Simulation summary

## NbV [Fd-3m, No. 227], in the unit cell of TaNb
DFT-HSE06 results
near-Fermi-level density of states (DOS, window half-width ≈ 0.2 eV): 0.784 states/eV per atom
spin polarization P close to the Fermi level: 14.83 %

## Mg5S3SeTe [Imm2, No. 44], shear strain of +4.5% between the [100] and [010] directions
MS0 results
calculated E_gap: 2.48 eV

## O2Pb [C2/m, No. 12], +3% [010] uniaxial strain
PET-OMat-S (machine-learned potential) results
remark: without LO-TO splitting
highest optical phonon frequency at Γ: 569 cm-1
experiment: unstrained O2Pb (P42/mnm): highest zone-centre phonon = 653 cm⁻¹ (Raman)

## GeMg2O4 [Imma, No. 74], at p = 12 GPa
DFT-r2SCAN results
longest center-to-vertex distance in the O coordination polyhedron: 2.008 Å
volume change: -6.305 %

## Al8C2S7O [Cm]
DFT-HSE06 results
remark: doubtful: the cell and its end members may not have kept one structure
ΔE_mix vs. Cmc21 Al4CO4 and Cmc21 Al4CS4: 79.96 meV atom⁻¹

## BSi2As [I-42d], +0.5% biaxial strain in the (100) plane
SOGGA results
total energy per atom referenced to zero strain: 0.534 meV atom⁻¹
avg. in-plane stress (+ = tension): 1.078 GPa

## CuO3Si [Pmma, No. 51]
r²SCAN+D3(BJ) results
remark: not the ground state
longest center-to-vertex distance in the O coordination polyhedron: 1.661 Å

## rutile-type O2Ru, shear strain of +3.38% between the [100] and [001] directions
DFT-HSE06 results
calculated E_gap: 0.00 eV
experiment: unstrained O2Ru (P42/mnm): band gap = 0 eV (a metal, no gap)

## Mg2O3Zn [P3m1, No. 156], at p = 3 GPa
DFT-PBEsol results
remark: without LO-TO splitting
highest optical phonon frequency at Γ: 648 cm-1

## Cd3HgZn2Te6 [Cm], +2% biaxial strain in the (100) plane
DFT-HSE06 results
lowest zone-center optical phonon frequency (negative if imaginary): 28.98 cm-1

## AgAu3Zn4 [R-3m, No. 166], shear strain of +3.38% between the [0001] and [11-20] directions
PET-OMat-S (machine-learned potential) results
lowest zone-center optical phonon frequency (negative if imaginary): 30.16 cm-1

## GeSb2Se2Te2 [R-3m, No. 166], (10-10) plane strained biaxially by +2%
PET-OMat-S (machine-learned potential) results
average volume per atom: 28.0 Å3/atom

## BiBr6Li2Na [R-3, No. 148]
PBEsol+D3 results
calculated E_gap: 3.34 eV

## BaGa2GeMn [P4/mmm, No. 123], (100) plane strained biaxially by +2.4%
DFT-r2SCAN results
remark: without LO-TO splitting
highest optical phonon frequency at Γ: 316 cm-1

## Cd4MnSeTe4 [R3m, No. 160]
PET-OMat-S (machine-learned potential) results
remark: not the ground state
elastic tensor component C44: 11.66 GPa
Hill-averaged Poisson ratio: 0.338
longitudinal sound velocity vl (polycrystalline): 3.213 km s⁻¹
speed of sound (shear waves, polycrystal): 1.588 km s⁻¹
Debye temperature from elastic constants: 163.6 K

## AlC2MoTi2 [P3m1, No. 156]
DFT-HSE06 results
near-Fermi-level density of states (DOS, window half-width ≈ 0.4 eV): 0.282 states/eV per atom